Calculated properties

| formula | space group | case | theory | remark | result | measured |
|---|---|---|---|---|---|---|
| MoSi₄Zr | F222 | - | rev-vdW-DF2 | doubtful: it includes the strain energy of another functional's geometry | formation enthalpy -0.42 eV atom⁻¹ | - |
| Al₂NP | R3m | - | SevenNet-0 (machine-learned potential) | - | atomic volume 14.9 Å3/atom | - |
| orthorhombic zinc silicon nitride | - | under uniaxial strain of -3% in the [001] direction | PBE+D3 | - | electron band mass 0.35 m_0 | - |
| AlFePdRh | Pmmm | - | GGA-PBEsol | not the ground state | magnetic moment per atom 0.84 μB/atom | - |
| berlinite aluminium phosphate | P3₁21 | under biaxial strain of -1% in the (0001) plane | LDA | - | electron band mass 0.52 m_0 | - |
| GePdPtSi | Pm | - | GGA-PBE | doubtful: it includes the strain energy of another functional's geometry | formation enthalpy -0.52 eV atom⁻¹ | - |
| PdSi₂Ti | Pmmm | - | PET-OMat-S (machine-learned potential) | - | B0 143 GPa | - |
| MgGa2GeN4 | Pmm2 | -2% biaxial strain in the (001) plane | GGA-PBEsol | - | lattice parameter a 3.121 angstrom; cell length b 6.354 angstrom; cell parameter along the c axis 4.609 angstrom; calculated density 5.313 g/cm^3; average distance from each atom to its closest neighbor 1.877 angstrom; min. N–1NN distance 1.835 angstrom | - |
| GeSiN2O | P21 | - | GGA-PBE | - | static k value 6.9 | - |
| C₅MoTa₄ | R3̄m | - | PET-MAD-S 1.6 (machine-learned potential) | - | stiffness matrix element C44 209.7 GPa; Poisson's ratio (Voigt–Reuss–Hill average) 0.274; polycrystalline P-wave velocity 5.812 km/s; shear sound speed (polycrystalline) 3.243 km/s; θD from the mean sound velocity 484.0 K | - |
| Hf₃Ni₂Si₃ | Cmcm | under biaxial strain of -1% in the (001) plane | GGA-PBEsol | - | lattice parameter a 3.773 angstrom; cell length b 9.638 angstrom; cell parameter along the c axis 12.90 angstrom; calculated density 10.44 g/cm^3; average distance from each atom to its closest neighbor 2.423 angstrom; min. Ni–1NN distance 2.241 angstrom | Hf3Ni2Si3 (Cmcm): a = 3.831, b = 9.862, c = 13.003 Å (diffraction, on the paper's own axes); unstrained Hf3Ni2Si3 (orthorhombic, Cmcm): density = 9.97 g/cm³ (X-ray density, X-ray diffraction) |
| GeMgO₆SiZn | R3 | under biaxial strain of -1.5% in the (0001) plane | GGA-PBE | - | strain energy 6.596 meV per atom; average in-plane normal stress (+ tensile, − compressive) -7.412 GPa | - |
| TiTa8AlC6 | P-6m2 | -1% uniaxial strain along [11-20] | GGA-PBE | doubtful: the cells may differ in a second way, such as a distortion that only some of them made, so their differences needn't come from the stated change | average distance from each atom to its closest neighbor 2.282 angstrom; min. Ti–1NN distance 2.958 angstrom | - |
| cubic perovskite BaMoO₃ | - | under biaxial strain of -1% in the (110) plane | AM05 | doubtful: the k-mesh, or the interpolation on it, may be too coarse | electronic DOS in a window of about ±0.2 eV centered on the Fermi energy 0.363 states/eV per atom | - |
| klockmannite copper(II) selenide | P6₃/mmc | under biaxial strain of +0.8% in the (0001) plane | GGA-PBEsol | - | electronic DOS in a window of about ±0.4 eV centered on the Fermi energy 0.344 states/eV per atom; strain energy 1.446 meV per atom; average in-plane normal stress (+ tensile, − compressive) 1.612 GPa | - |
| Ag₅NiSn₂ | Pm | under biaxial strain of +0.5% in the (100) plane | GGA-PBEsol | - | lattice parameter a 4.956 angstrom; cell length b 4.670 angstrom; cell parameter along the c axis 5.950 angstrom; calculated density 10.07 g/cm^3; average distance from each atom to its closest neighbor 2.807 angstrom; min. Sn–1NN distance 2.750 angstrom | - |
| Al₈GdMn₄ | I4/mmm | - | PBE+U | - | magnetic moment per atom 0.00 μB/atom | - |
| Al₂As₂In₂PSb | Pm | under biaxial strain of +2% in the (100) plane | PET-OMAD-S+D3(BJ) (machine-learned potential) | - | atomic volume 25.8 Å3/atom | - |
| HfSn3O8 | Cmmm | at 4.5 GPa | SCAN | - | reciprocal of the direction-averaged inverse hole effective mass 0.974 m_0 | - |
| Al₃B₅N₈ | Cm | under uniaxial strain of +1% in the [100] direction | PBEsol+D3(BJ) | doubtful | reciprocal of the direction-averaged inverse hole effective mass 0.707 m_0 | - |
| GaInN₃Sc | Imm2 | - | GGA-PBEsol | - | lattice parameter a 3.377 angstrom; cell length b 3.389 angstrom; cell parameter along the c axis 14.30 angstrom; calculated density 5.510 g/cm^3; average distance from each atom to its closest neighbor 2.042 angstrom; min. Ga–1NN distance 1.986 angstrom | - |
| ZrSiC2 | P3m1 | +2% uniaxial strain along [1-100] | HSE06@PBE | - | calculated bandgap energy 1.43 eV | - |
| GeHfO4 | P21/m | +3% uniaxial strain along [100] | GGA-PBEsol | - | electron band mass 0.66 m_0 | - |
| cadmium | P6/mmm | - | LDA | - | calculated bandgap energy 0.00 eV | Cd (P63/mmc): band gap = 0 eV (a metal, no gap) |
| O₆PbRu₂Sr | P4/mmm | pressurized to 2 GPa | LDA | - | atomic volume 11.6 Å3/atom | - |
| β-copper iodide | P6₃mc | - | MACE-MPA-0+D3(BJ) (machine-learned potential) | - | formation enthalpy -0.31 eV atom⁻¹ | CuI (marshite, F-43m): formation enthalpy = -67.8 kJ/mol, or -0.351 eV/atom (298 K) |
| Cd2SSe | P4/mmm | +2% biaxial strain in the (001) plane | GGA-PBEsol | - | strain perpendicular to the (001) plane -1.412 % | - |
| In₂N₅Sc₂Y | R3̄m | - | MACE-MPA-0 (machine-learned potential) | - | isotropic shear modulus μ (Hill approximation) 93.80 GPa; E_VRH 235.0 GPa; stiffness matrix element C11 335.6 GPa; stiffness matrix element C12 107.9 GPa; stiffness matrix element C13 81.27 GPa; stiffness matrix element C33 239.5 GPa | - |
| ZrPtGe | F-43m | - | GGA-PBE | - | atomic volume 20.0 Å3/atom | ZrPtGe (Pnma): volume = 16.91 Å³/atom (295 K, diffraction) |
| Ge₂O₆TiZr | P4/mmm | pressurized to 8 GPa | GGA-PBEsol | - | atomic volume 12.1 Å3/atom | - |
| BaTi2Sb2S | P4/mmm | -0.8% uniaxial strain along [001] | GGA-PBEsol | - | magnetic moment per atom 0.28 μB/atom | - |
| SnTe₄Ti | P3̄m1 | pressurized to 4.5 GPa | rev-vdW-DF2 | - | electronic DOS in a window of about ±0.2 eV centered on the Fermi energy 0.588 states/eV per atom | - |